Computed values

compound	space group	case	experiment	theory	remark	result
Nb8TaW	P-1	-	-	DFT-r2SCAN	-	volume 17.8 Å³/atom
LuN3W	Pm	-	-	DFT-PBEsol	-	mean electron mass 0.27 m_e
SrSnSeO6	P312	on the lattice of SrSnTeO6	-	DFT-HSE06	-	lowest optical phonon at the zone centre (negative if imaginary) 105.2 cm⁻¹
AsIrTe	P213	-	-	DFT-PBEsol	-	calculated band gap 0.71 eV
HfNb3N4	I4/mmm	-	-	MACE-MPA-0 (machine-learned potential)	without LO-TO splitting	top optical phonon 474 cm-1
Cd3PbS2Te2	P3m1	-	-	DFT-PBEsol	-	energy of formation -0.38 eV/atom
Nb2O2IBr3	P1	+1% uniaxial strain along [010]	-	optB88-vdW	-	volume 24.2 Å³/atom
Ni2Si2Y	I4/mmm	(110) in-plane biaxial strain of +1%	unstrained Ni2Si2Y (I4/mmm): volume = 14.97 Å³/atom (diffraction)	r2SCAN+SOC	-	volume 15.0 Å³/atom
MnS2Sc2Se2	P1	-	-	DFT-r2SCAN	-	volume 27.2 Å³/atom
MgO8Sb4	P-1	-	-	DFT-PBEsol	without LO-TO splitting	top optical phonon 606 cm-1
As4GeHg2Si	I-4	-	-	PET-OMat-S (machine-learned potential)	-	energy of formation 0.03 eV/atom
SrCaMnSeO6	I-4	-	-	DFT-HSE06	not the ground state	net moment 0.30 μB/atom
CGe3Si6	Cm	ε = +3% along [001], all other strain components zero	-	HISS	-	calculated band gap 0.85 eV
chalcopyrite silver gallium telluride	-	-0.75% [110] uniaxial strain	unstrained AgGaTe2 (chalcopyrite, I-42d): band gap = 1.32 eV (300 K)	AM05	-	calculated smallest direct gap 0.319 eV
AgF2Na	P63/mmc	-	-	TASK	-	median energy of the optical transitions 12.27 eV
InAl	P-1	on the lattice of InSn	-	WC	-	density of states within about 0.2 eV of the Fermi level 0.486 states/eV per atom; mean Fermi velocity 12.92 10⁵ m/s; Drude plasma energy (mean over directions) 9.848 eV; resistivity times mean free path, ρλ (mean over directions) 7.525 10⁻¹⁶ Ω m²